Mo2Zr Laves phase was studied in r2SCAN, where its volume equals 18.3 Å³/atom. In experiments on it, the volume is 18.15 Å³/atom (diffraction).